palladium(II) selenide [P4_2/m, No. 84], (001) in-plane biaxial strain of +3% by DFT (PBE) => mean atomic volume 21.1 Å^3/atom; vs measured: unstrained PdSe (P42/mbc): volume = 19.50 Å³/atom (153 K, diffraction)
ordered MgS0.5Se0.5 [P3m1, No. 156] by vdW-DF-C09 => mean atomic volume 25.0 Å^3/atom
Hf2SnSiO8 [I-4m2, No. 119], uniaxial strain ∥ [110]: -2.4% by DFT (PBE) => mean atomic volume 12.2 Å^3/atom
TbH2 [Fm-3m], -1.5% biaxial strain in the (111) plane by LDA (VWN) (remark: not the ground state; doubtful: the cells may differ in a second way, such as a distortion that only some of them made, so their differences needn't come from the stated change) => density of electronic states g(E) within roughly 0.2 eV on either side of the Fermi level 3.765 states/eV per atom
AuCu3-type ScIn3 [Pm-3m] by revPBE => density of electronic states g(E) within roughly 0.2 eV on either side of the Fermi level 0.525 states/eV per atom, ⟨v_F⟩ 5.718 10⁵ m/s
Sc4HfGeSi2O14 [Cm, No. 8], using the In4HfGeSi2O14 cell parameters by rSCAN => theoretical direct band gap 4.748 eV
matlockite-type BaFCl, uniaxial strain ∥ [110]: +0.5% by DFT-LDA => theoretical band gap 5.17 eV
TaWMo4P6 [Pmm2], -1.6% biaxial strain in the (010) plane by DFT (PBEsol) => mean atomic volume 14.1 Å^3/atom
Ag6InBi [Pmm2, No. 25] by DFT (PBE) => density of electronic states g(E) within roughly 0.2 eV on either side of the Fermi level 0.314 states/eV per atom
Ag3In [P-3m1, No. 164], (0001) in-plane biaxial strain of +2.4% by r2SCAN meta-GGA => lowest q = 0 optical phonon frequency ν_opt (minus sign if imaginary) 48.77 1/cm
NbMoIrAg [Pmm2] by DFT-LDA => mean atomic volume 15.3 Å^3/atom
YRuBi [F-43m, No. 216] by SCAN => E_form -0.34 eV per atom
BaCaCd4Sb4 [P2/m, No. 10] by r2SCAN meta-GGA (remark: doubtful: it includes the strain energy of another functional's geometry) => E_form -0.63 eV per atom
RhPtAl2 [P4/mmm] by DFT (PBEsol) => lowest q = 0 optical phonon frequency ν_opt (minus sign if imaginary) 104.5 1/cm
V3WO8 [Cmmm, No. 65] by LAK => magnetic moment 0.42 μB per atom
WMo3S4Se4 [Pm] by vdW-DF-cx (remark: doubtful: it includes the strain energy of another functional's geometry) => E_form -0.89 eV per atom
ScHgC2 [P4/nmm, No. 129] by DFT (PBE) => theoretical band gap 0.00 eV
InGa3Al2P6 [Cm, No. 8] by MACE-MPA-0 (machine-learned potential) => bulk modulus B 83 GPa
vanadium monoselenide [Cmcm, No. 63], +0.75% [010]/[001] shear strain by SevenNet-l3i5 (machine-learned potential) (remark: doubtful: it relaxed to a cell whose proportions differ from the given one's by over 8%) => strain-induced change in total energy 0.197 meV atom⁻¹, stress in shear 0.474 GPa
ZrSe2, sheet by r2SCAN+rVV10 => ionisation energy 5.86 eV
La2CoNiO6 [R-3, No. 148] by r2SCAN meta-GGA => theoretical gap between occupied and unoccupied bands at the sampled k-points (may overestimate the band gap, reported as 0 below 0.1 eV) 0.73 eV
cubic lithium bismuthide by DFT (PBE) => mean atomic volume 18.9 Å^3/atom
orthorhombic sodium tantalate [Pnma, No. 62], uniaxial strain ∥ [001]: -1% by DFT (PBE) => unit cell dimension a 5.602 Å, b 7.863 Å, length of lattice vector c 5.472 Å, calculated density 6.942 g/cm³, avg. NN distance r_NN 2.080 Å, minimum first-shell distance around Ta 1.994 Å; vs measured: NaTaO3 (perovskite, Pnma): a = 3.881 Å (pseudocubic one-formula cell, on the paper's own axes); unstrained NaTaO3 (perovskite type, Pnma): density = 7.119 g/cm³ (X-ray cell volume)
TaVSi4 [P2], +2% biaxial strain in the (001) plane by DFT-LDA => density of electronic states g(E) within roughly 0.4 eV on either side of the Fermi level 0.401 states/eV per atom, mean biaxial stress (tension positive) 8.858 GPa